Computed values

r2SCAN gives ordered Ge0.875Si0.125 [No. 156] (-0.75% uniaxial strain parallel to [11-20]) a volume of 22 A^3/atom. PBEsol gives PbCdSnH2 [P3m1] a volume of 19 A^3/atom. PBE gives CoSi [P63/mmc] a volume of 15 A^3/atom. PET-OMAD-S (machine-learned potential) gives TaNbCN [P3m1] (-0.5% uniaxial strain along [1-100]) a volume of 11 A^3/atom. MACE-MPA-0 (machine-learned potential) gives Cd2SnGeO6 [R3] a volume of 13 A^3/atom. PBE+U gives VCdCsF6 [No. 74] a volume of 19 A^3/atom. PBEsol gives HgZn3S3Se [P3m1] (+3% uniaxial strain along [1-100]) a volume of 22 A^3/atom. rev-vdW-DF2 gives graphite (C) [P63/mmc] (-1.6% biaxial strain in the (0001) plane) a volume of 8 A^3/atom. In the lab, unstrained C (P63/mmc) shows a volume of 8.82 Å³/atom (diffraction). GFN1-xTB (tight binding) gives CoNi4Si10 [I4/m] (at 5 GPa) a volume of 14 A^3/atom. PBE+U gives ReFeO4 [No. 12] a volume of 11 A^3/atom. PBEsol predicts that Ti2MgO4 [No. 227] has a volume of 11 A^3/atom. PET-OMat-S (machine-learned potential) predicts that AgLiGeS3 [No. 4] ((001) biaxial strain, ε = +2%) has a volume of 22 A^3/atom. Stillinger-Weber (force field) gives ordered Hg0.5Zn0.5Se0.5Te0.5 [No. 160] (-3% uniaxial strain parallel to [0001]) a volume of 28 A^3/atom. PBEsol predicts that Cd4SSe3 [R3m] has a volume of 27 A^3/atom. PBEsol gives Fe3Si [No. 225] a volume of 11 A^3/atom. Experiment gives it a volume of 11.34 Å³/atom (diffraction). rigid-ion Morse (force field) gives TiSiO4 [No. 164] (at 8 GPa) a volume of 19 A^3/atom. PBEsol gives NiH [No. 225] a volume of 6 A^3/atom. PET-OMAD-S (machine-learned potential) gives ordered Ta0.5Nb0.5Fe2In [No. 166] ((0001) biaxial strain, ε = -1.2%) a volume of 14 A^3/atom. AM05 predicts that Cd2Zn3O5 [Imm2] has a volume of 13 A^3/atom. PBE+D3(BJ) gives ordered Hf0.75Zr0.25Se2 [No. 12] ((100) biaxial strain, ε = -2%) a volume of 23 A^3/atom. LDA predicts that Sb [No. 221] has a volume of 28 A^3/atom. In experiments on it, the volume is 31.55 Å³/atom (diffraction). MACE-MPA-0 (machine-learned potential) predicts that Sn2PbSrO6 [No. 25] has a volume of 14 A^3/atom. PBE gives Ni3Sc2Ge5 [No. 72] a volume of 16 A^3/atom. PBE gives ZrZnCe2O6 [No. 225] a volume of 13 A^3/atom.